Simulation summary

Ba1 Ir2 Se4 [P2/m] / r2SCAN+rVV10 / calculated energy gap 1.07 eV
Ga1 Li1 P2 Sr1 [P2₁/c] / DFT-PBE / average volume per atom 21.4 Å³/atom
Ca1 Cu2 Ga1 [Pmma] / DFT (r2SCAN) / ΔH_f -0.28 eV/atom
Mg1 O4 Ta2 [Pnnm] / DFT (r2SCAN) / average volume per atom 11.1 Å³/atom
Cu5 Lu1 S4 [P2/m] / hybrid DFT (HSE06) / magnetic moment per atom 0.00 μ_B/atom
LiInTiO4 [Imma] / DFT (r2SCAN) / density ρ 4.68 g/cm^3 / energy above the convex hull of competing phases 95 meV per atom / E_coh 5.36 eV/atom
Ca1 Ga1 H1 Si1 [P3m1] / r2SCAN+rVV10 / ΔH_f -0.48 eV/atom
Al1 Co1 Si1 [Cmce] / DFT (r2SCAN) / density ρ 4.78 g/cm^3 / energy above the convex hull of competing phases 87 meV per atom / E_coh 4.67 eV/atom / N(E_F) 0.13 per eV per atom
LiAlCrVO7 [C2] / DFT (r2SCAN) / average volume per atom 11.2 Å³/atom
Gd(OH)₂Cl·H₂O [C2/m] / r2SCAN+rVV10 / ΔH_f -1.86 eV/atom
B1 C4 Re2 W4 [R-3m], spin polarisation off / DFT (r2SCAN) / calculated energy gap 0.00 eV
Ba2 F6 Li1 Na1 [Fm-3m] / hybrid DFT (HSE06) / calculated energy gap 8.48 eV
CoNiBe3 [P4/mmm] / DFT (r2SCAN) / compression modulus 187 GPa
Ag1 Cl4 Cu2 K1 [I222] / the RPA on the volume (on PBEsol's orbitals) / volume in the random-phase approximation 24.63 Å³/atom
Si6 Ti2 Zr1 [Cmcm], compare: mixture / DFT-PBE / volume per atom (PBE) 15.20 Å³/atom / PBE formation energy -0.585 eV/atom
Fe1 Mn2 O6 W1 [P1] / r2SCAN+U / density ρ 6.49 g/cm^3
Li4 Sn1 [Fm-3m] / DFT (r2SCAN) / calculated minimum vertical gap between the valence and conduction bands 1.47 eV
SbTeI [P3m1] / hybrid DFT (HSE06) / calculated energy gap 1.23 eV [experiment: SbTeI (phase not stated): optical gap = 1.28 eV (in the basal plane, E perpendicular to c)]
Zn2(PO4)(OH) [P-1] / DFT-PBE / average volume per atom 11.4 Å³/atom [experiment: volume = 10.82 Å³/atom (diffraction)]
yttrium nickelate [Pm-3m] / PBE+U / density ρ 6.00 g/cm^3 / N(E_F) 0.11 per eV per atom
Cr1 O5 Pb1 Si1 [P-1] / r2SCAN+U / ΔH_f -2.27 eV/atom
Au1 Br6 Cs2 Cu1 [I4/mmm] / r2SCAN+rVV10 / density ρ 5.32 g/cm^3 / energy above the convex hull of competing phases -10 meV per atom / E_coh 2.92 eV/atom
Cl1 Cr1 I3 V1 [C2/c] / r2SCAN+U+rVV10 / largest atomic magnetic moment 3.44 μB / J_s 0.00 T / energy of the lowest non-ferromagnetic order relative to the ferromagnetic state -23.5 meV per magnetic atom
EuPd2Al [Cmcm] / DFT (r2SCAN) / magnetic moment per atom 1.75 μ_B/atom